At the r²SCAN level, hexagonal MnCoGe (+2.4% (10-10) biaxial strain) shows a lowest optical phonon at the zone centre (negative if imaginary) of -114.3 cm⁻¹.
According to DFT-LDA, NbVO5 in No. 31 has a calculated smallest direct gap of 1.967 eV.
At the HSE level, LaPdGe2Sn in No. 107 shows a lowest optical phonon at the zone centre (negative if imaginary) of 63.44 cm⁻¹.
According to HSE, lanthanum arsenate (LaAsO4) in No. 141 has a calculated band gap of 6.1 eV.
According to PET-MAD-S 1.6 (machine-learned potential), Sn4SSe2Te in No. 10 (at the lattice parameters of Pb4SSe2Te) (remark: without LO-TO splitting) has a top optical phonon of 131 cm-1.
At the r²SCAN level, Tl2HgSiSe4 in No. 121 ([110]–[001] shear strain: +3.6%) (remark: without LO-TO splitting) shows a top optical phonon of 396 cm-1.
At the GGA-PBEsol level, Sc4ZrO4 in No. 87 shows a calculated band gap of 0.0 eV.
According to MVS, K2ScTlI6 in R3 has a calculated smallest direct gap of 2.600 eV.
According to BLYP, MgPd4Zn2Ga in No. 123 has an energy of formation of -0.6 eV/atom.
At the DFT-LDA level, GeTiO4 in No. 47 (at the lattice parameters of GeSiO4) shows a calculated band gap of 1.7 eV.
At the r²SCAN+D3(BJ) level, TaNO in No. 12 (-2.4% (001) biaxial strain) shows a calculated smallest direct gap of 2.871 eV. Measurements on unstrained TaNO (C2/m) find a smallest direct gap of 2.59 eV (powder, optical).
According to HSE, NbWSe4 in No. 8 (at the lattice parameters of NbWTe4) has a density of states within about 0.2 eV of the Fermi level of 0.328 states/eV per atom.